Formula  Space group  experiment  Theory  Result
KYS2  R-3m, rhombohedral  -  PBEsol  arithmetic mean of the Voigt and Reuss shear moduli 30.04 GPa; E_Hill 74.29 GPa; elastic constant C11 96.52 GPa; elastic constant C12 25.87 GPa; elastic constant C13 25.78 GPa
ordered Cd0.25Zn0.75O  Cm, monoclinic  -  PBEsol  arithmetic mean of the Voigt and Reuss shear moduli 30.28 GPa; E_Hill 84.28 GPa; isotropic Poisson ratio (VRH) 0.392; polycrystalline P-wave velocity 5.322 km s⁻¹; isotropic aggregate VS 2.245 km s⁻¹
TiHfCP  P3m1, trigonal  -  PET-MAD-S 1.6 (machine-learned potential)  arithmetic mean of the Voigt and Reuss shear moduli 86.08 GPa; E_Hill 220.3 GPa; elastic constant C11 285.6 GPa; elastic constant C12 73.51 GPa; elastic constant C13 124.9 GPa; elastic constant C33 288.1 GPa
strontium (Sr)  Fm-3m, cubic  shear modulus 6.03 GPa, Young's modulus 15.7 GPa (fcc, 300 K, annealed), C11 17 GPa (from measured phonon spectra), C12 9.9 GPa (single crystal, 298 K), C44 9.9 GPa (from measured phonon spectra), Poisson's ratio 0.28 (fcc, polycrystal)  PBEsol  arithmetic mean of the Voigt and Reuss shear moduli 6.50 GPa; E_Hill 16.64 GPa; elastic constant C11 15.87 GPa; elastic constant C12 10.94 GPa; elastic constant C44 12.15 GPa; isotropic Poisson ratio (VRH) 0.280